Computed values

Co2NiGa3 in P4/mmm was studied in HSE, where its calculated bandgap equals 0.00 eV. Within r2SCAN50, NOClF4 in I4cm is found to have a calculated bandgap of 7.56 eV. CuCo2Sn2 in Pmma (+0.8% biaxial strain in the (100) plane) was studied in r²SCAN, where its calculated bandgap equals 0.00 eV. orthorhombic dicalcium stannide was studied in HSE, where its calculated bandgap equals 0.40 eV. Experiment gives it a band gap of 0.9 eV (298 K, from conductivity slope or optical absorption edge, not stated which). Within r²SCAN, C14 TaCo2 (ε_biax = +3.6% in the (10-10) plane) is found to have a calculated bandgap of 0.00 eV. V4C2InSn in P-6m2 (on the lattice of V4C2SnGe) was studied in AM05, where its calculated bandgap equals 0.00 eV. Zn7Cu in Fmmm (ε_biax = -4.5% in the (010) plane) was studied in GGA-PBEsol, where its calculated bandgap equals 0.00 eV. chalcopyrite cadmium germanium phosphide in I-42d (ε_biax = +1.5% in the (001) plane) was studied in HSE, where its calculated bandgap equals 1.59 eV. In experiments on unstrained CdGeP2 (I-42d), the band gap is 1.8 eV.